Computed values

Au₃GaTe₂Se₂ [#42] (superlattice with 1/1 periodicity) was studied in DFT (PBEsol), where its volume per atom equals 27 Å³ per atom.

Ni₂N [#58] was studied in SevenNet-0 (machine-learned potential) (remark: doubtful: it relaxed to a cell whose proportions differ from the given one's by over 8%), where its bulk modulus B0 equals 217 GPa.

Sn₄SSeTe₂ [#166] was studied in r2SCAN meta-GGA, where its mass density equals 6.037 g cm⁻³, its mean nearest-neighbour distance equals 3.029 Å, its lattice parameter a equals 4.350 Å, its c-axis lattice parameter equals 42.34 Å and its average distance between Sn and its 6 nearest neighbours equals 3.072 Å.

A 2D form of Ga₂TeSe (two monolayers stacked with a 180° twist, selenium above tellurium) was studied in r2SCAN+D3(BJ) (remark: doubtful), where its E_vac − E_VBM equals 5.0 eV.

TaNbV₂Cr₂ [#44] (superlattice with 1/1 periodicity) was studied in SevenNet-l3i5 (machine-learned potential), where its volume per atom equals 15 Å³ per atom.

Within PET-OMat-S (machine-learned potential), FeReAu2Ga4 [Pmm2] (1 + 1 superlattice) is found to have a Hill shear modulus of 33.82 GPa, a polycrystalline Young's modulus (Hill) of 93.23 GPa, a maximum zone-centre phonon frequency ω_max of the modelled cell of 257.2 cm^-1, an isotropic Poisson ratio (VRH) of 0.378, a polycrystalline longitudinal sound velocity of 3.817 km s⁻¹ and an aggregate shear-wave velocity VS of 1.690 km s⁻¹.

Within DFT (PBEsol), Ga2Al2PAs3 [Pmm2] is found to have a volume per atom of 22 Å³ per atom.

Within DFT (PBEsol), Hf₂TaNbMn₄ [#123] (superlattice with 1/1 periodicity) is found to have a 589 nm reflectivity of 60.62 % and a refractive index n (λ = 193 nm) of 1.248.

Ca₂La₂Zn₂Al [#166] (superlattice with 2/2 periodicity) was studied in r2SCAN meta-GGA, where its density of electronic states g(E) within roughly 0.4 eV on either side of the Fermi level equals 0.960 states/eV per atom.

In the lab, BaS3 (P21212) shows a volume of 24.16 Å³/atom (diffraction). Within DFT (PBEsol), BaS₃ [#41] is found to have a volume per atom of 27 Å³ per atom.

Within OFR2, Cu₅Sn [#155] is found to have a density of electronic states g(E) within roughly 0.4 eV on either side of the Fermi level of 0.294 states/eV per atom.

NbMoW6 [Pmmn] (2 + 2 superlattice) was studied in PET-OMat-S (machine-learned potential), where its volume per atom equals 16 Å³ per atom.

Zr₈Rh₂CuAg [#51] (superlattice with 2/2 periodicity) was studied in DFT (PBEsol), where its volume per atom equals 19 Å³ per atom.

orthorhombic perovskite KNbO₃ was studied in DFT (PBEsol) (remark: doubtful), where its directional harmonic mean hole mass ⟨1/mh*⟩⁻¹ equals 1.592 m_0.

AlB₂ [#191] was studied in r2SCAN+rVV10, where its density of electronic states g(E) within roughly 0.4 eV on either side of the Fermi level equals 0.116 states/eV per atom.

Fe4Co2SiGe [P-4m2] (1 + 1 superlattice) was studied in OFR2, where its 589 nm reflectivity equals 63.46 %, its refractive index n (λ = 589 nm) equals 3.254, its k (589 nm) equals 4.186, its refractive index n (λ = 193 nm) equals 1.995 and its k (193 nm) equals 2.001.

Within PET-OMat-S (machine-learned potential), CdHgRu₄P₂ [#38] (superlattice with 1/1 periodicity) is found to have an elastic Debye temperature θD of 272.2 K.

Fe₂CoNi₄W [#123] (superlattice with 1/1 periodicity) was studied in HSE06 hybrid DFT, where its density of electronic states g(E) within roughly 0.4 eV on either side of the Fermi level equals 0.483 states/eV per atom, its spin polarization ratio near the Fermi energy equals 9.40 % and its maximum spin magnetic moment on a single atom equals 3.500 μ_B.

Cr3Mo3Ge2 [R32] (1 + 1 superlattice) was studied in r2SCAN meta-GGA, where its formation energy equals 0.0 eV atom⁻¹.

Within rVV10, TaNbS₄ [#164] (superlattice with 2/2 periodicity) is found to have a formation energy of -1.1 eV atom⁻¹.

Within PET-OMat-S (machine-learned potential), YNi₄In [#216] is found to have a formation energy of -0.4 eV atom⁻¹.

Within r2SCAN0, ZrGeO₄ [#141] is found to have a calculated E_gap of 7.5 eV.

Within LAK, Cd₂SiGeN₄ [#82] (superlattice with 3/3 periodicity) is found to have a CBM effective mass of 0.23 m_0.

NbMo₂ [#164] was studied in HSE06 hybrid DFT, where its density of electronic states g(E) within roughly 0.4 eV on either side of the Fermi level equals 0.443 states/eV per atom.

TaPtSe₄ [#164] (superlattice with 1/1 periodicity) was studied in rev-vdW-DF2, where its formation energy equals -0.5 eV atom⁻¹.

Within r2SCAN meta-GGA, Ru6Al5Ge [Cmmm] is found to have a density of electronic states g(E) within roughly 0.4 eV on either side of the Fermi level of 0.649 states/eV per atom.

Within DFT (PBEsol), In2Ga2AsPSb2 [P2] (1 + 1 superlattice) is found to have a 589 nm reflectivity of 39.33 %, a refractive index n (λ = 589 nm) of 3.969, a k (589 nm) of 1.215, a refractive index n (λ = 193 nm) of 0.827 and a k (193 nm) of 2.298.

Within AM05, Mn₄Fe₂AlGa [#47] (superlattice with 1/1 periodicity) is found to have a density of electronic states g(E) within roughly 0.4 eV on either side of the Fermi level of 0.946 states/eV per atom, a spin polarization ratio near the Fermi energy of 12.14 % and a maximum spin magnetic moment on a single atom of 1.919 μ_B.

Within DD-PBE0, zinc-blende BP [#216] is found to have an optical transition energy (median) of 6.870 eV.

Within DFT (PBEsol), Mn₂FeIr₂CoGa₂ [#115] is found to have a density of electronic states g(E) within roughly 0.4 eV on either side of the Fermi level of 0.677 states/eV per atom, a spin polarization ratio near the Fermi energy of 78.32 % and a maximum spin magnetic moment on a single atom of 2.859 μ_B.

Y₄PdAuPb₂ [#6] (superlattice with 1/1 periodicity) was studied in OFR2, where its density of electronic states g(E) within roughly 0.4 eV on either side of the Fermi level equals 0.621 states/eV per atom.

Within DFT (PBEsol), Nb₂CoIrSi₂ [#115] (superlattice with 2/2 periodicity) is found to have a bulk modulus B0 of 213 GPa.